DFT results

HSE06 gives a N-on-O substitution in TiVO<sub>3</sub> (R-3) (substitution level 1/24) (remark: doubtful) a calculated widest gap near the Fermi level of 0.782 eV.
B3LYP predicts that a Ta-on-Sn substitution in Cu<sub>2</sub>ZnSnS<sub>4</sub> (I-42m) (substitution level 1/4) has a calculated widest gap near the Fermi level of 1.121 eV and a calculated gap between filled and empty levels of 0.000 eV.
HSE06 predicts that BaV<sub>2</sub>P<sub>4</sub>O<sub>14</sub> (P-1) (remark: doubtful) has a calculated widest gap near the Fermi level of 3.224 eV.
HSE06 gives an Au-on-Cu substitution in stannite Cu<sub>2</sub>HgSiTe<sub>4</sub> (substitution level 1/8) a calculated widest gap near the Fermi level of 0.764 eV and a calculated gap between filled and empty levels of 0.764 eV.
rMGGAC gives ZrO<sub>2</sub> (P4<sub>2</sub>/nmc) a calculated widest gap near the Fermi level of 4.713 eV and a calculated gap between filled and empty levels of 4.713 eV. In experiments on it, the band gap is 5.8 eV (tetragonal).
vdW-DF-cx predicts that Ag substituting for Ca in rock-salt CaO (Fm-3m) (1 in 27) has a calculated widest gap near the Fermi level of 3.225 eV and a calculated gap between filled and empty levels of 0.000 eV. In the lab, undoped CaO (Fm-3m) shows a band gap of 6.9 eV (direct, from optical data).
optB88-vdW predicts that a Hf-on-Ir substitution in CoSb2-type IrN<sub>2</sub> (substitution level 1/16) has a calculated widest gap near the Fermi level of 0.207 eV and a calculated gap between filled and empty levels of 0.000 eV.
RS-DDH gives a neutral Zn interstitial in Cd2HgZn3Se6 (P3m1) (36-atom cell) a calculated widest gap near the Fermi level of 0.495 eV and a calculated gap between filled and empty levels of 0.495 eV.
LDA predicts that W2Mo2SSe7 (P3m1) has a calculated widest gap near the Fermi level of 0.528 eV and a calculated gap between filled and empty levels of 0.528 eV.
r²SCAN+D3(BJ) gives Hf substituting for Ta (3-fold site) in Ba5Ta4O15 (P-3m1) (1 in 4) a calculated widest gap near the Fermi level of 3.176 eV and a calculated gap between filled and empty levels of 0.000 eV. Experiment gives Ba5Ta4O15 (P-3m1) a band gap of 4.06 eV (undoped).
revPBE0 gives β-ZnP2 (P21/c) a calculated widest gap near the Fermi level of 2.196 eV and a calculated gap between filled and empty levels of 2.196 eV. Measurements on it find a band gap of 1.6 eV (beta, monoclinic, exciton optical spectroscopy).
r²SCANh predicts that a Rh-on-Ru substitution in 6H-perovskite Ba<sub>3</sub>LaRu<sub>2</sub>O<sub>9</sub> (substitution level 1/4) (remark: doubtful) has a calculated widest gap near the Fermi level of 0.477 eV.
HSE06 predicts that an Al-on-Zn substitution (site 1 of 2) in CdZn<sub>3</sub>Se<sub>2</sub>Te<sub>2</sub> (Amm2) (x_Al = 8.33%) has a calculated widest gap near the Fermi level of 1.352 eV and a calculated gap between filled and empty levels of 0.000 eV.
HSE06 predicts that a Ca-on-Mg substitution (site 1 of 3) in Mg<sub>5</sub>Zn<sub>2</sub>O<sub>7</sub> (Immm) (x_Ca = 20%) has a calculated widest gap near the Fermi level of 4.589 eV and a calculated gap between filled and empty levels of 4.589 eV.
HISS gives a neutral Nb vacancy in CsBiNb2O7 (Pmc21) (44-atom cell) (remark: doubtful) a calculated widest gap near the Fermi level of 1.784 eV.
RS-DDH gives NaAgF4 (Fmmm) (remark: doubtful) a calculated widest gap near the Fermi level of 4.974 eV.
DD-r²SCANH gives Pb substituting for Si in K2NiF4-type Ca2SiO4 (I4/mmm) (1 in 5) a calculated widest gap near the Fermi level of 6.493 eV and a calculated gap between filled and empty levels of 6.493 eV.
r²SCAN+rVV10 predicts that a Sn-on-Sc substitution (site 2 of 3) in Sc<sub>3</sub>InN<sub>4</sub> (Pmmn) (substitution level 1/12) has a calculated widest gap near the Fermi level of 1.031 eV and a calculated gap between filled and empty levels of 0.000 eV.
HSE06 gives a Sn-on-In substitution in K<sub>2</sub>TlInO<sub>4</sub> (P2/m) (substitution level 1/4) a calculated widest gap near the Fermi level of 2.277 eV and a calculated gap between filled and empty levels of 0.000 eV.
HSE06 gives a Ca-on-Sr substitution in SrSnO<sub>3</sub> (Imma) (substitution level 1/6) a calculated widest gap near the Fermi level of 3.529 eV and a calculated gap between filled and empty levels of 3.529 eV. Experimentally, undoped SrSnO3 (perovskite, Pnma) has an optical gap of 4.06 eV.
revPBE0 predicts that a S-on-Se substitution (site 1 of 4) in YPSe<sub>4</sub> (P-1) (substitution level 1/16) has a calculated widest gap near the Fermi level of 2.826 eV and a calculated gap between filled and empty levels of 2.826 eV.
HSE06 gives an Ir-on-Zn substitution in zinc-blende ZnTe (substitution level 1/16) a calculated widest gap near the Fermi level of 1.110 eV, a calculated gap between filled and empty levels of 1.110 eV, a net spin moment of the cell of 3 μB and a largest spin moment on one atom of 1.568 μB. In the lab, undoped ZnTe (F-43m) shows a band gap of 2.26 eV (bulk).
AK13 gives InGa<sub>6</sub>AlN<sub>8</sub> (P3m1) a calculated widest gap near the Fermi level of 1.616 eV and a calculated gap between filled and empty levels of 1.616 eV.
HSE06+D3(BJ) predicts that a neutral vacancy on the Hg sublattice (site 3 of 3) in CdHg<sub>5</sub>S<sub>6</sub> (P1) (24-atom host supercell) has a calculated widest gap near the Fermi level of 1.470 eV, a calculated gap between filled and empty levels of 0.340 eV, a net spin moment of the cell of 0.000 μB and a largest spin moment on one atom of 0.168 μB.